Task: estimate the PET-OMAD-S (machine-learned potential) result for Al4N2AsSb (space group P-42m).
Answer: G<sub>VRH</sub> 31.08 GPa, Hill-averaged Young's modulus 84.57 GPa, single-crystal elastic constant C11 168.5 GPa, single-crystal elastic constant C12 60.29 GPa, single-crystal elastic constant C13 76.16 GPa and single-crystal elastic constant C33 146.8 GPa

Q: What does optB86b-vdW give for AgGaSeTe (space group P4mm) (fixed InGaSeTe cell) (remark: doubtful)?
A: The mean density of states in a window of roughly ±0.2 eV centred on E<sub>F</sub> is 0.536 states/eV per atom.

Task: estimate the GGA-PBEsol result for ZrTaNbSi<sub>6</sub> (space group P2).
Answer: mean density of states in a window of roughly ±0.2 eV centred on E<sub>F</sub> 0.223 states/eV per atom

Task: estimate the PBE+U result for SrLa<sub>2</sub>Ni<sub>2</sub>O<sub>7</sub> (space group I4/mmm).
Answer: E<sub>form</sub> -2.59 eV atom⁻¹

Q: What does GGA-PBEsol give for SrZrPd<sub>4</sub>Ga<sub>4</sub> (space group P4mm)?
A: The mean density of states in a window of roughly ±0.2 eV centred on E<sub>F</sub> is 0.583 states/eV per atom.

Task: estimate the PET-OMat-S (machine-learned potential) result for MnFeIrNi<sub>5</sub> (space group Pmm2).
Answer: wavenumber of the lowest-lying optical phonon at the Brillouin zone centre (negative if imaginary) 123.8 cm⁻¹

Task: estimate the GGA-PBEsol result for MnFePtNi (space group Pmmm).
Answer: mean density of states in a window of roughly ±0.2 eV centred on E<sub>F</sub> 1.095 states/eV per atom, mean carrier speed at the Fermi energy 2.897 10⁵ m/s, spin polarisation near the Fermi level -38.55 % and largest atomic spin magnetic moment 3.289 μ_B

Task: estimate the r²SCAN result for NiSi (space group Pmmn).
Answer: atomic volume 11.3 Å³ per atom
In experiments on NiSi (Pnma), the volume is 12.15 Å³/atom (diffraction).

Task: estimate the GGA-PBEsol result for Li<sub>2</sub>TaNbO<sub>6</sub> (space group R-3) (-1% strain applied along the [1-100] axis).
Answer: average Poisson strain 0.215 %

Task: estimate the GGA-PBEsol result for a sheet of GaSbSe3 (remark: doubtful).
Answer: conduction band minimum below the vacuum level 4.58 eV

Task: estimate the HSE06@PBE result for Al<sub>4</sub>B<sub>3</sub>P<sub>7</sub> (space group Cm) (under biaxial strain of +0.5% in the (001) plane).
Answer: calculated E<sub>g</sub> 1.61 eV

Task: estimate the GGA-PBE result for YLuO3 (space group R3c) (-0.75% uniaxial strain along [11-20]) (remark: doubtful: it includes the strain energy of another functional's geometry).
Answer: strain energy 1.225 meV atom⁻¹